DFT results

Crystal; Method; Volume per atom [Å^3/atom]; lab value
fergusonite neodymium orthoniobate; HSE06; 13.3; volume 13.14 Å³/atom (diffraction)